{"compound": "Ti4Mo2BN", "space_group": "P-3m1", "system": "lattice parameters set to Zr4Mo2BN values", "method": "LAK", "near-Fermi-level density of states (DOS, window half-width ≈ 0.2 eV) [states/eV per atom]": 1.187}
{"compound": "Sc4Ga3BN8", "space_group": "Pm", "method": "rev-vdW-DF2", "remark": "doubtful: it includes the strain energy of another functional's geometry", "ΔHf [eV per atom]": -1.1}
{"compound": "WMo3S4Se4", "space_group": "P3m1", "method": "PBE+D3(BJ)", "average volume per atom [Å^3/atom]": 19}
{"compound": "LuAlO3", "space_group": "R3m", "method": "PBE0@PBE", "calculated band gap Eg [eV]": 6.2}
{"compound": "Cr3MnSe4", "space_group": "P2/m", "system": "+3.6% [100] uniaxial strain, lateral dimensions fixed", "method": "PBE", "net spin moment [μB/atom]": 0.1}
{"compound": "Ba2SrTi3O9", "space_group": "Amm2", "system": "-2.25% uniaxial strain along [100]", "method": "rSCAN", "calculated band gap Eg [eV]": 2.5}
{"compound": "GeSi7", "space_group": "Pmm2", "system": "under +4.5% shear between [100] and [010]", "method": "PBE", "remark": "doubtful: the gap is so narrow that the bands may be inverted", "hole effective mass mh* harmonically averaged over directions [m_e]": 0.197}
{"compound": "Ti2HfC3", "space_group": "I4/mmm", "method": "MACE-MPA-0 (machine-learned potential)", "elastic constant C44 [GPa]": 171.2, "polycrystalline Poisson's ratio ν (Hill average)": 0.189, "longitudinal wave velocity of the polycrystalline aggregate [km s⁻¹]": 8.053, "shear sound speed (polycrystalline) [km s⁻¹]": 4.989, "Debye temperature from elastic wave velocities [K]": 733.7}
{"compound": "YAlN2", "space_group": "P3m1", "method": "PBEsol", "hole effective mass mh* harmonically averaged over directions [m_e]": 1.903, "isotropic shear modulus μ (Hill approximation) [GPa]": 42.49, "VRH-averaged elastic modulus E [GPa]": 115.6, "elastic constant C11 [GPa]": 199.9, "elastic constant C12 [GPa]": 92.69}
{"compound": "La2TaSbO8", "space_group": "Cm", "system": "(010)-plane biaxial strain: -1%", "method": "PET-OMAD-S+D3(BJ) (machine-learned potential)", "average volume per atom [Å^3/atom]": 14}
{"compound": "Ti4InAlC2", "space_group": "P-6m2", "method": "PET-OMAD-S (machine-learned potential)", "ΔHf [eV per atom]": -0.8}
{"compound": "SnSi4C5", "space_group": "R3m", "system": "+3% biaxial strain in the (0001) plane", "method": "GFN1-xTB (tight binding)", "calculated smallest direct gap [eV]": 2.729}
{"compound": "Cr3RuAs4", "space_group": "P2/m", "method": "revPBE", "remark": "doubtful: it includes the strain energy of another functional's geometry", "ΔHf [eV per atom]": -0.1}
{"compound": "Hf4ZrCN4", "space_group": "R3m", "system": "+2.4% uniaxial strain parallel to [1-100]", "method": "LDA", "near-Fermi-level density of states (DOS, window half-width ≈ 0.2 eV) [states/eV per atom]": 0.303}
{"compound": "HfGeO4", "space_group": "P-4m2", "method": "HSE06", "calculated band gap Eg [eV]": 2.5}
{"compound": "Pb2SbPO6", "space_group": "Pmm2", "method": "PBE", "me* [m_e]": 0.33}
{"compound": "rhombohedral BaTiO3", "system": "(0001) biaxial strain, ε∥ = +2%, ε⊥ = 0", "method": "GW (G0W0 from PBEsol)", "calculated band gap Eg [eV]": 4.5, "experiment": "BaTiO3 (P4mm): band gap 3.2 eV (undoped)"}
{"compound": "CuAu-ordered InGaSb2", "space_group": "P-4m2", "method": "WC", "remark": "doubtful", "elastic constant C44 [GPa]": 28.77, "polycrystalline Poisson's ratio ν (Hill average)": 0.311, "HV (empirical estimate) [GPa]": 3.019, "longitudinal wave velocity of the polycrystalline aggregate [km s⁻¹]": 3.629, "shear sound speed (polycrystalline) [km s⁻¹]": 1.901, "Debye temperature from elastic wave velocities [K]": 199.2}
{"compound": "BiSbO4", "space_group": "Cmmm", "system": "(001)-plane biaxial strain: +1.6%", "method": "LDA", "average volume per atom [Å^3/atom]": 15, "experiment": "unstrained BiSbO4 (C2/c): volume 12.86 Å³/atom (293 K, diffraction)"}
{"compound": "MnCo7", "space_group": "P4/mmm", "method": "PBEsol", "near-Fermi-level density of states (DOS, window half-width ≈ 0.2 eV) [states/eV per atom]": 1.448, "spin polarisation of the electronic states near the Fermi level [%]": -22.03, "maximum site-projected spin moment [Bohr magnetons]": 1.713}
{"compound": "MnPtNi2", "space_group": "R-3m", "method": "PBEsol", "remark": "not the ground state; doubtful", "near-Fermi-level density of states (DOS, window half-width ≈ 0.2 eV) [states/eV per atom]": 1.493}
{"compound": "CdNiCl4", "space_group": "C2/m", "system": "+1.2% uniaxial strain parallel to [010]", "method": "rVV10", "remark": "without LO-TO splitting", "highest optical phonon frequency at Γ [cm⁻¹]": 241}
{"compound": "CdMnTe2", "space_group": "Cm", "system": "+1.5% uniaxial strain parallel to [010]", "method": "PBEsol", "calculated band gap Eg [eV]": 0.9, "experiment": "unstrained CdMnTe2 (alloy, F-43m): band gap 2.1 eV (293 K, optical absorption edge)"}
{"compound": "InGa3As4", "space_group": "Amm2", "method": "PET-OMat-S (machine-learned potential)", "ΔHf [eV per atom]": -0.3}